Computed values

MACE-MPA-0+D3(BJ) (machine-learned potential) predicts that W2SSe3 in C2/m (+1% biaxial strain in the (100) plane) has an atomic volume of 20.3 Å³/atom. DFT-r2SCAN predicts that Hg4Se3Te in P3m1 has an atomic volume of 31.0 Å³/atom. SevenNet-l3i5 (machine-learned potential) gives Ge3SiO8 in R-3 (+2.4% biaxial strain in the (0001) plane) an atomic volume of 8.9 Å³/atom. SevenNet-l3i5 (machine-learned potential) gives L10 PtZn (biaxial ε_∥ = +0.5%, (001) plane) an atomic volume of 14.7 Å³/atom. As measured, unstrained PtZn (P4/mmm) has a volume of 14.40 Å³/atom (diffraction). DFT-r2SCAN gives Hf2Zr3VN6 in C2 (uniaxially strained by +1.5% along [010]) an atomic volume of 11.5 Å³/atom. DFT-PBE gives Ba2AlTaO6 in P4/mmm an atomic volume of 13.2 Å³/atom. MACE-MPA-0 (machine-learned potential) predicts that KBiHf2S6 in P4/mmm has an atomic volume of 24.6 Å³/atom. PET-OMAD-S (machine-learned potential) predicts that Ti4C3 in R-3m (+3% biaxial strain in the (10-10) plane) has an atomic volume of 12.7 Å³/atom.